Calculated properties

trigonal Se in P3221, -2.4% biaxial strain in the (10-10) plane | PBE+D3(BJ) (remark: doubtful) | static dielectric constant: 25 [measured: unstrained Se (hexagonal, P3121): static permittivity 8.5 (300 K)]
orthorhombic HfO2 in Pbca, orthorhombic | DFT-PBE | static dielectric constant: 19 [measured: HfO2 (phase not stated): static permittivity 25 (bulk value)]
rock-salt CsCl in Fm-3m, cubic, -2% biaxial strain in the (001) plane | DFT-PBEsol | static dielectric constant: 6 [measured: unstrained CsCl (Pm-3m): static permittivity 7.2 (table mostly at 300 K)]
trigonal ordered Ga0.5Al0.5P in P3m1, trigonal, at 2 GPa | DFT-PBEsol | static dielectric constant: 11
tetragonal GaPSe4 in I-4, tetragonal, -3.6% biaxial strain in the (001) plane | DFT-PBE | static dielectric constant: 11
anatase TiO2 in I41/amd, tetragonal, started as C2/c | DFT-PBEsol | static dielectric constant: 49 [measured: static permittivity 30 (anatase)]
tetragonal ordered Hf0.5Zr0.5O2 in P-4m2, tetragonal, +2.25% shear strain between [001] and [110] | DFT-PBEsol | static dielectric constant: 52 [measured: Hf0.5Zr0.5O2 (alloy, mixed orthorhombic/tetragonal): static permittivity 61 (298 K, 10 nm ALD film, oxygen-deficient (0.1 s ozone dose), 1 kHz, zero bias, small-signal capacitance)]
rhombohedral Nb2LiNaS6 in R3, rhombohedral | DFT-PBE (remark: doubtful) | static dielectric constant: 48
Sc3InGa2N6 in P3m1 | DFT-r2SCAN | static dielectric constant: 44
cubic AlN in F-43m, cubic, -1% biaxial strain in the (111) plane | DFT-PBE | static dielectric constant: 8 [measured: AlN (F-43m): static permittivity 8.07 (film, from the ellipsometric dielectric function)]
B1 MgS, at 5 GPa | DFT-PBE | static dielectric constant: 13 [measured: MgS (rock salt, Fm-3m) at ambient pressure: static permittivity 11]
ceria (CeO2) in Fm-3m, +4.5% uniaxial strain along [111] | DFT-PBE | static dielectric constant: 33 [measured: unstrained CeO2 (cubic, Fm-3m): static permittivity 26]
orthorhombic MgGeP2 in Pna21, orthorhombic | DFT-PBE | static dielectric constant: 12
tetragonal SiO2 in I41/amd, tetragonal | DFT-r2SCAN | static dielectric constant: 9 [measured: SiO2 (phase not stated): static permittivity 3.9]
orthorhombic MgSn3O4 in Amm2, orthorhombic, +1.6% biaxial strain in the (001) plane | PBE+D3(BJ) | static dielectric constant: 16
rhombohedral TiBaO3 in R3m, rhombohedral | DFT-PBEsol | static dielectric constant: 49 [measured: static permittivity 500 (trigonal perovskite, 173 to 203 K, approximate, below 100 MHz)]